Computed values

trigonal NiCuSrF₆ in P3̄1c, No. 163 was studied in PBE+U, where its lattice parameter a equals 5.347 angstrom and its unit-cell parameter c equals 10.50 angstrom.
orthorhombic In₃GaP₃Bi in Pmm2, No. 25 was studied in PET-MAD-S 1.6 (machine-learned potential), where its B_0 equals 57 GPa.
Within PBEsol+D3, trigonal ordered ZnSe₀.₅Te₀.₅ in P3m1, No. 156 (+1% biaxial strain in the (0001) plane) is found to have a computed energy band gap of 0.60 eV. When unstrained ZnSe0.5Te0.5 (alloy, F-43m) is measured, the band gap is 2.12 eV.
Within PBE, GaBP2 in P3m1 is found to have a hole effective mass (harmonic mean over directions) of 0.318 m0, a G_H of 78.77 GPa, an E_VRH of 188.3 GPa, a c11 of 204.5 GPa and a c12 of 46.72 GPa.
ferroelectric orthorhombic hafnium(IV) oxide (+2.4% uniaxial strain along [100], other dimensions held) was studied in PBEsol, where its energy difference ΔE with respect to the unstrained lattice equals 7.136 meV per atom and its tension-positive uniaxial stress equals 8.190 GPa.
scheelite-type hafnium(IV) silicate in I4₁/a, No. 88 was studied in SevenNet-0+D3(BJ) (machine-learned potential), where its mean atomic volume equals 9.7 Å³ per atom. Experiment gives HfSiO4 (I41/amd) a volume of 10.73 Å³/atom (diffraction).
rhombohedral ordered In₀.₂₅Ga₀.₅Al₀.₂₅Sb in R3m, No. 160 was studied in LAK, where its mean atomic volume equals 32.4 Å³ per atom.
trigonal B₂NP in P3m1, No. 156 was studied in GFN1-xTB (tight binding), where its mean atomic volume equals 9.0 Å³ per atom.
tetragonal FeMoLa₂Ge₂ in P4̄m2, No. 115 was studied in PBE, where its heat of formation equals -0.38 eV per atom.
BaTiO2S in Pmm2 was studied in PBEsol, where its computed energy band gap equals 1.44 eV.
Within HSE06@PBE, tetragonal Zr₂N₂O in I4/mmm, No. 139 (at 4.5 GPa) is found to have a computed energy band gap of 2.93 eV.
Within HSE03, Ca2InVO6 in P4/mmm is found to have a computed energy band gap of 0.00 eV.
monoclinic ordered Al₀.₅Ga₀.₅P₀.₇₅As₀.₂₅ in Pm, No. 6 (-1.6% uniaxial strain along [100]) was studied in PBEsol, where its lattice parameter a equals 6.292 angstrom, its unit-cell parameter b equals 3.898 angstrom, its unit-cell parameter c equals 6.746 angstrom, its density equals 3.626 g/cm³, its nearest-neighbor distance averaged over all atoms equals 2.362 angstrom and its shortest Ga–X distance (X in the first shell) equals 2.350 angstrom.
Within r2SCAN, trigonal ordered CuIn₀.₅Al₀.₅O₂ in P3̄m1, No. 164 (+3.6% uniaxial strain along [1-100]) is found to have a mean atomic volume of 12.0 Å³ per atom.
rhombohedral ordered In₀.₅GaAl₀.₅O₃ in R3, No. 146 (+1.2% biaxial strain in the (0001) plane) was studied in revTPSS, where its conduction-band effective mass equals 0.23 m0.
Within PBEsol, orthorhombic In₃PdNi₂ in Cmmm, No. 65 (at 3 GPa) is found to have a N(E) within ~0.2 eV of E_F of 0.478 states/eV per atom.
Within PBE0, trigonal ordered In₀.₂₅Ga₀.₇₅Te₀.₂₅Se₀.₇₅ in P3m1, No. 156 is found to have a computed energy band gap of 1.80 eV.
thortveitite-type copper diarsenate was studied in PBEsol (remark: not the ground state), where its N(E) within ~0.4 eV of E_F equals 0.193 states/eV per atom, its spin polarization near the Fermi level equals -5.75 % and its highest spin magnetic moment among all atomic sites equals 0.564 μ_B.
Within PBEsol, rhombohedral ordered Mg₀.₂Zn₀.₈S₀.₈Se₀.₂ in R3m, No. 160 (remark: without LO-TO splitting) is found to have a highest optical phonon frequency at Γ of 387 cm^-1.
Sc2GaAlO6 in P-6m2 was studied in MACE-MPA-0 (machine-learned potential), where its mean atomic volume equals 11.0 Å³ per atom.
VCo2Si in Fm-3m was studied in PBE, where its magnetic moment equals 0.75 Bohr magnetons per atom.
Within r2SCAN, monoclinic ZnSn₇O₈ in Cm, No. 8 (remark: doubtful: it includes the strain energy of another functional's geometry) is found to have a heat of formation of -1.25 eV per atom.
Within WC, L12 FeNi3 in Pm-3m (+1.5% uniaxial strain along [001]) is found to have a computed energy band gap of 0.00 eV.
In2AlN3 in I-4m2 was studied in PBE+D3, where its c33 equals 186.8 GPa, its c44 equals 86.86 GPa, its VRH Poisson's ratio equals 0.308, its empirically predicted hardness H_V equals 9.424 GPa, its isotropic aggregate V_P equals 6.181 km/s and its transverse acoustic velocity v_T in polycrystalline form equals 3.253 km/s.